Pu5Ir3 (I4/mcm): calculated and measured properties

Density
- expt.: 16.64 g/cm³ (W5Si3 type, approximately stoichiometric)
- expt.: 17.18 g/cm³ (W5Si3 type, X-ray density)
- calculated, r²SCAN: 16.64 g/cm³

Volume
- expt.: 21.39 Å³/atom (diffraction)
- expt.: 21.70 Å³/atom (diffraction)
- calculated, r²SCAN: 22.42 Å³/atom